{"formula": "RbCuMnF6", "sg": "No. 2", "xc": "PBE+U", "E_form [eV/atom]": -2.58}
{"formula": "wurtzite indium antimonide", "sg": "No. 186", "case": "starting from the wurtzite structure", "xc": "PBE+D4", "remark": "doubtful", "C44 [GPa]": 15.09, "isotropic Poisson ratio (VRH)": 0.312, "H_V (empirical estimate) [GPa]": 2.722, "longitudinal sound speed in the polycrystalline material [km/s]": 3.430, "polycrystalline transverse sound velocity [km/s]": 1.791, "elastic Debye temperature θ_D [K]": 182.5, "experiment": "InSb (F-43m): Poisson's ratio 0.298 (isotropic average of measured elastic constants), longitudinal speed of sound 3.66 km/s (298 K), transverse speed of sound 1.91 km/s (293 K), Debye temperature 202 K; InSb (sphalerite, F-43m): Vickers hardness 2.2 GPa (50 g load)"}
{"formula": "Sn3PbTe4", "sg": "No. 221", "xc": "PET-OMat-S (machine-learned potential)", "volume [Å^3/atom]": 33.6}
{"formula": "NaNbO2S", "sg": "P4/mmm", "case": "at 20 GPa", "xc": "BLYP", "remark": "doubtful", "effective mass of electrons [m_e]": 0.20}
{"formula": "CdMnSe2", "sg": "No. 12", "case": "under biaxial strain of +1% in the (010) plane, other dimensions fixed", "xc": "PET-OMat-S (machine-learned potential)", "energy difference ΔE with respect to the unstrained lattice [meV per atom]": 1.899, "avg. in-plane stress (+ = tension) [GPa]": 1.337}
{"formula": "Ag2Cu3AuSn2", "sg": "No. 6", "case": "biaxial ε_∥ = -0.5%, (001) plane", "xc": "LDA", "a [Å]": 4.926, "lattice parameter b [Å]": 4.435, "lattice parameter c [Å]": 5.710, "density ρ [g/cm3]": 11.19, "average distance from each atom to its closest neighbor [Å]": 2.718, "smallest first-neighbour distance of copper [Å]": 2.668}
{"formula": "LiFe2BiO4", "sg": "No. 129", "xc": "PBE+U", "net magnetization [μ_B/atom]": 0.00}
{"formula": "O3-NaScO2", "case": "biaxial ε_∥ = +3%, (0001) plane", "xc": "GGA-PBEsol", "a [Å]": 3.245, "lattice parameter c [Å]": 16.00, "density ρ [g/cm3]": 3.412, "average distance from each atom to its closest neighbor [Å]": 2.234, "smallest first-neighbour distance of oxygen [Å]": 2.158, "distance from O to its farthest first-shell neighbor [Å]": 2.158, "experiment": "unstrained NaScO2 (R-3m): a = 3.166, c = 16.27 Å (diffraction)"}
{"formula": "YSc4GaN6", "sg": "No. 65", "case": "biaxial ε_∥ = -1.6%, (010) plane", "xc": "r²SCAN", "avg. in-plane stress (+ = tension) [GPa]": -7.033}
{"formula": "HgZnSeTe", "sg": "Pmm2", "xc": "GGA-PBE", "density ρ [g/cm3]": 6.570, "average distance from each atom to its closest neighbor [Å]": 2.617, "a [Å]": 4.346, "lattice parameter b [Å]": 4.403, "lattice parameter c [Å]": 6.241, "average distance from the Zn site to its 4 nearest neighbors [Å]": 2.601}
{"formula": "cobalt monosilicide", "sg": "No. 194", "xc": "GGA-PBE", "E_form [eV/atom]": 0.17, "experiment": "CoSi (FeSi type, P213): formation enthalpy -24 kcal/mol"}
{"formula": "In3AlGa2P6", "sg": "P31m", "xc": "r2SCAN+D3(BJ)", "remark": "without LO-TO splitting", "top zone-centre optical mode [cm-1]": 422}
{"formula": "Na6SnWO8", "sg": "P2", "case": "+2.4% biaxial strain in the (001) plane", "xc": "GGA-PBEsol", "a [Å]": 5.582, "lattice parameter b [Å]": 6.759, "lattice parameter c [Å]": 5.758, "density ρ [g/cm3]": 4.626, "average distance from each atom to its closest neighbor [Å]": 2.100, "smallest first-neighbour distance of oxygen [Å]": 1.845}
{"formula": "PtPdSn8", "sg": "No. 21", "case": "+2% [100] uniaxial strain", "xc": "WC", "computed band gap E_g [eV]": 0.00}
{"formula": "GaAl3As4", "sg": "No. 8", "case": "[001]–[010] shear strain: +1.5%", "xc": "HSE06@PBE", "computed band gap E_g [eV]": 1.72, "experiment": "unstrained Ga0.25Al0.75As (alloy, F-43m): band gap 2.0 eV (300 K, indirect, Schottky barrier photoresponse)"}
{"formula": "Tl4C3", "sg": "No. 166", "xc": "PBE+D3(BJ)", "electronic density of states near the Fermi level (within about 0.2 eV) [states/eV per atom]": 0.177}